How well do first-principles methods describe Na2Mn3O7 (P-1)?

Volume. Experiment gives 11.43 Å³/atom (diffraction). Calculations give 11.44 Å³/atom with r2SCAN+U, 11.36 Å³/atom with hybrid DFT (HSE06), 11.23 Å³/atom with DFT (r2SCAN), 11.06 Å³/atom with r2SCAN+rVV10 and 12.04 Å³/atom with PBE+U.